First-principles data

tetragonal LiCuInAlTe₄ (I4̄)
functional: MS2
remark: doubtful: it includes the strain energy of another functional's geometry
formation energy per atom: -0.49 eV atom⁻¹

triclinic AlSeCl₇ (P1), under 8 GPa
functional: r²SCAN+D3(BJ)
longest Se–neighbour distance in the first coordination sphere: 2.161 Å
volume change: -23.23 %

tetragonal KMgP (P4/nmm)
functional: r²SCAN+rVV10
V/N: 24.5 Å3/atom

monoclinic YScO₃ (yttrium orthoscandate) (P2₁/m)
functional: r2SCAN meta-GGA
remark: doubtful
average κ_L at 300 K: 6.372 W m⁻¹ K⁻¹
mean κ_lat of the monoisotopic crystal at T = 300 K: 6.373 W m⁻¹ K⁻¹
experiment: YScO3 (cubic sesquioxide, Ia-3): thermal conductivity 4.1 W/(m K) (single crystal, undoped)

tetragonal AgInTe₂ (silver indium ditelluride) (P4̄m2)
functional: DFT-LDA
remark: doubtful: it includes the strain energy of another functional's geometry
E − E(I4̄2d): 8.67 meV per atom

tetragonal YZn₃Al₄ (P4/mmm)
functional: DFT (PBEsol)
remark: without LO-TO splitting
highest phonon wavenumber at q = 0 (without LO–TO splitting): 310 cm^-1

ZrS2Br2 (C2/m), -1% biaxial strain in the (001) plane
functional: PBE0-1/3
calculated direct band gap: 3.726 eV

Ag2Ga2SSe3 (C2), +1.6% biaxial strain in the (001) plane
functional: SevenNet-0 (machine-learned potential)
elastic strain energy: 2.334 meV per atom
mean in-plane normal stress in the tension-positive convention: 0.950 GPa

cubic NaAgSe (F4̄3m)
functional: WC
formation energy per atom: -0.53 eV atom⁻¹

orthorhombic WPdPt (Cmcm), +2.4% isotropic strain within the (100) plane
functional: HSEsol
V/N: 15.0 Å3/atom

cubic CoSn₂ (cobalt distannide) (Fm3̄m), -1% isotropic strain within the (001) plane
functional: HSE06 hybrid DFT
remark: without LO-TO splitting
highest phonon wavenumber at q = 0 (without LO–TO splitting): 202 cm^-1

orthorhombic Sr₃CaTe₄ (Cmmm)
functional: r2SCAN meta-GGA
V/N: 36.4 Å3/atom

orthorhombic Lu₂RuP (Amm2)
functional: DFT (PBEsol)
formation energy per atom: -0.93 eV atom⁻¹

Tl4SSe (C2/m)
functional: rVV10
remark: without LO-TO splitting
highest phonon wavenumber at q = 0 (without LO–TO splitting): 168 cm^-1

tetragonal ScZrLiZn (P4mm)
functional: WC
average DOS within approximately ±0.2 eV of the Fermi level: 1.101 states/eV per atom
⟨v_F⟩: 1.529 10⁵ m/s

rhombohedral InGaAl₃N₅ (R3m)
functional: PET-MAD-S 1.6 (machine-learned potential)
VRH shear modulus G: 101.5 GPa
Young's modulus E in the Hill approximation: 256.8 GPa
C11: 343.3 GPa
C12: 106.8 GPa
C13: 81.63 GPa
C33: 414.7 GPa

monoclinic Ge₂STe (Cm), +0.5% isotropic strain within the (100) plane
functional: DFT (PBEsol)
remark: without LO-TO splitting
highest phonon wavenumber at q = 0 (without LO–TO splitting): 208 cm^-1

orthorhombic Cd₄MgTe₅ (Imm2)
functional: GW (G0W0 from r²SCAN)
calculated direct band gap: 1.952 eV

RhNi2Al3 (P4/mmm)
functional: DFT (PBEsol)
V/N: 12.2 Å3/atom

orthorhombic BaGeF₄ (Amm2)
functional: LDA+SOC
calculated direct band gap: 4.592 eV

rhombohedral GeSb₂Te₄ (GST-124) (R3m), +1% isotropic strain within the (0001) plane
functional: r²SCAN+rVV10
remark: without LO-TO splitting
highest phonon wavenumber at q = 0 (without LO–TO splitting): 182 cm^-1
experiment: GeSb2Te4 (alloy, R-3m): highest zone-centre phonon 172.5 cm⁻¹ (film, Raman scattering at 633 nm)

rhombohedral ZnAl₂S₄ (zinc aluminum sulfide) (R3̄m)
functional: GW (G0W0 from r²SCAN)
calculated direct band gap: 3.053 eV

AuCu I, uniaxial ε_[110] = +2%, ε_⊥ = 0
functional: r2SCAN meta-GGA
frequency of the lowest Γ-point optical mode (negative values denote imaginary frequencies): 131.2 cm^-1

CuAu-type copper indium disulfide, -1% isotropic strain within the (001) plane
functional: DFT-LDA
frequency of the lowest Γ-point optical mode (negative values denote imaginary frequencies): 66.46 cm^-1

Mo (Im-3m), +0.8% biaxial strain in the (110) plane
functional: TASK
average DOS within approximately ±0.2 eV of the Fermi level: 0.553 states/eV per atom
⟨v_F⟩: 8.632 10⁵ m/s

monoclinic NbAs₂ (niobium diarsenide) (C2/m), +1% isotropic strain within the (001) plane
functional: PET-OMat-S+D3(BJ) (machine-learned potential)
remark: without LO-TO splitting
highest phonon wavenumber at q = 0 (without LO–TO splitting): 272 cm^-1
experiment: unstrained NbAs2 (monoclinic, C2/m): highest zone-centre phonon 300 cm⁻¹ (single crystal, 10 K, polarized Raman scattering)

rhombohedral Ba₂SrIn₄O₉ (R32)
functional: r2SCAN meta-GGA
calculated energy band gap: 2.27 eV

hexagonal WSSe (P6̄m2), [11̄00], [0001] shear strain component = +3.6%
functional: DD-r²SCANH
calculated energy band gap: 1.41 eV
experiment: WSSe (P3m1): optical gap 1.84 eV (film, 1 layer, photoluminescence band centre)

tetragonal PrAgO (P4/nmm)
functional: MACE-MPA-0 (machine-learned potential)
C44: 17.75 GPa
Hill-averaged Poisson ratio: 0.311
polycrystalline longitudinal sound velocity: 3.809 km/s
transverse elastic wave velocity in the polycrystal: 1.995 km/s
θ_D^el: 241.0 K

rhombohedral Ba₂SSe (R3̄m), same cell size and shape as Pb₂SSe
functional: HSE06 hybrid DFT
calculated direct band gap: 2.322 eV

DyRh2PtB (P4/mmm)
functional: HSE06 hybrid DFT
average DOS within approximately ±0.2 eV of the Fermi level: 0.040 states/eV per atom
degree of spin polarisation around E_F: -4.36 %
largest local spin magnetic moment μ_spin: 5.029 μB

tetragonal La₂Pd₂PSbO₂ (P4mm)
functional: SevenNet-0 (machine-learned potential)
remark: doubtful: it relaxed to a cell whose proportions differ from the given one's by over 8%
C44: 30.33 GPa
Hill-averaged Poisson ratio: 0.348
polycrystalline longitudinal sound velocity: 4.160 km/s
transverse elastic wave velocity in the polycrystal: 2.006 km/s
θ_D^el: 248.2 K